- GaSBr in Pmmn: rVV10 (remark: without LO-TO splitting) highest phonon wavenumber at q = 0 (without LO–TO splitting) 306 cm-1
- BaSeS in Cc: PBE0@PBE calculated band gap Eg 2.60 eV
- MgPbSeTe in R3m: DFT-PBEsol electron effective mass 0.31 m_e
- ScTaPd2Pb2 in R3m: PET-OMat-S (machine-learned potential) volume 22.0 Å^3/atom
- LiSbS2 in C2/c, uniaxial [010] strain of -0.8%: DFT (LDA) (remark: doubtful) total energy per atom referenced to zero strain 0.397 meV/atom, applied uniaxial stress (σ > 0 for tension) -0.783 GPa
- PbBr2 in Pnma, on the lattice of PbCl2: DFT-HSE06 calculated smallest valence-to-conduction band gap at the same k-point 4.040 eV
- marcasite-type ruthenium diantimonide in Pnnm: RPBE volume 22.2 Å^3/atom; vs experiment: volume 21.05 Å³/atom (diffraction)
- In3ScO6 in P-3m1: DFT-PBE bulk modulus K 146 GPa
- Mo (molybdenum): DFT (LDA) density of electronic states g(E) within roughly 0.2 eV on either side of the Fermi level 0.639 states/eV per atom, average band velocity magnitude at EF 7.704 10⁵ m/s
- AuInSb2 in P3m1: PET-OMat-S (machine-learned potential) E_form 0.03 eV atom⁻¹
- 2H-tin disulfide in P-3m1, (0001) plane strained biaxially by -2.4%, remaining dimensions unchanged: HSE06@PBE calculated smallest valence-to-conduction band gap at the same k-point 2.731 eV; vs experiment: unstrained SnS2 (CdI2 type, P-3m1): smallest direct gap 2.88 eV (single crystal, forbidden direct transitions, optical absorption)
- Zr2BiKO6 in P4/mmm: optB88-vdW volume 14.3 Å^3/atom